Simulation summary

optB88-vdW predicts that HfWZr2C4 (Pmmm) (on the lattice of HfWTi2C4) has a calculated bandgap energy of 0.0 eV. HSE06 gives HfFeIrIn (F-43m) (remark: doubtful) a calculated bandgap energy of 0.8 eV. HSE06+D3 predicts that YHBrI (No. 186) (at a pressure of 2 GPa) has a calculated bandgap energy of 4.0 eV. HSE06 predicts that beta-PbF2 has a calculated bandgap energy of 5.7 eV. When it is measured, the band gap is 5.0 eV (CaF2 type, approximate). r2SCAN+rVV10 predicts that HfBiCuS4 (No. 74) has a calculated bandgap energy of 0.6 eV. WC gives AlN (F-43m) (-1.5% uniaxial strain along [111]) a calculated bandgap energy of 3.1 eV. In the lab, unstrained AlN (zincblende, F-43m) shows a band gap of 5.4 eV (0 K). HSE06 gives TiAl2ZnO6 (No. 146) a calculated bandgap energy of 4.9 eV. TM predicts that InAl7N5P3 (Pm) has a calculated bandgap energy of 0.3 eV. r2SCAN gives AgSr (No. 221) (fixed SrMg cell) a calculated bandgap energy of 0.0 eV. HSE12s gives Ni2AuGa (P4/mmm) (-2.4% biaxial strain in the (001) plane) a calculated bandgap energy of 0.0 eV. MS2 gives GaTa4Si (No. 97) (fixed Zr4GaSi cell) a calculated bandgap energy of 0.0 eV. HSE06 gives antiperovskite SnCa3O (No. 221) (+1.5% equibiaxial strain in (111), other strain components zero) a calculated bandgap energy of 0.4 eV. r2SCAN+rVV10 predicts that PtNb4 (No. 69) (fixed Nb4Ni cell) has a calculated bandgap energy of 0.0 eV. r2SCAN+D3(BJ)-ATM gives La2SeO5 (Aem2) (at 4 GPa) a calculated bandgap energy of 3.7 eV. r2SCAN predicts that PbSn2Te3 (No. 182) has a calculated bandgap energy of 0.0 eV. HSE06 predicts that IrNiSi4 (P4/mmm) has a calculated bandgap energy of 0.0 eV. r2SCAN gives BaTeF6 (No. 225) a calculated bandgap energy of 4.8 eV. HISS predicts that VPtS3Te (P3m1) has a calculated bandgap energy of 0.0 eV. HSE06 predicts that TiNbN2 (No. 26) has a calculated bandgap energy of 0.0 eV. r2SCAN gives Ca3Al4Ga2 (P-62m) a calculated bandgap energy of 0.0 eV. LDA gives ZnAg2SiSSe3 (No. 8) (-2.4% equibiaxial strain in (100), other strain components zero) a calculated bandgap energy of 0.6 eV. MS1 predicts that CrV2S6 (No. 162) has a calculated bandgap energy of 0.0 eV. GW (G₀W₀@PBEsol) predicts that AlCd3ScO6 (No. 160) (fixed ScZn3AlO6 cell) has a calculated bandgap energy of 2.4 eV. HSE06 predicts that CdCs3H5 (No. 140) has a calculated bandgap energy of 3.6 eV. AM05 gives Pd3ScMg2 (No. 123) (under uniaxial strain of +3% in the [110] direction, other dimensions fixed) a calculated bandgap energy of 0.0 eV. HISS predicts that TaTiSi4 (Cm) has a calculated bandgap energy of 0.0 eV. HSE06 gives RuCs2O2Cl4 (No. 139) a calculated bandgap energy of 3.1 eV. rVV10 predicts that hexagonal NbB2 has a calculated bandgap energy of 0.0 eV. As measured, it has a band gap of 0 eV (a metal, no gap). N12 gives La2PtCuC (P4/mmm) (on the lattice of La2CoCuC) a calculated bandgap energy of 0.0 eV. AM05 predicts that ZnCdTe2 (No. 25) (+2% equibiaxial strain in (001), other strain components zero) has a calculated bandgap energy of 0.7 eV. DD-RSH-CAM+SOC gives SnZn4SiO8 (No. 82) a calculated bandgap energy of 5.5 eV. LDA+U+SOC predicts that NiPdF6 (No. 148) (under +2.25% shear between [0001] and [11-20]) has a calculated bandgap energy of 1.7 eV.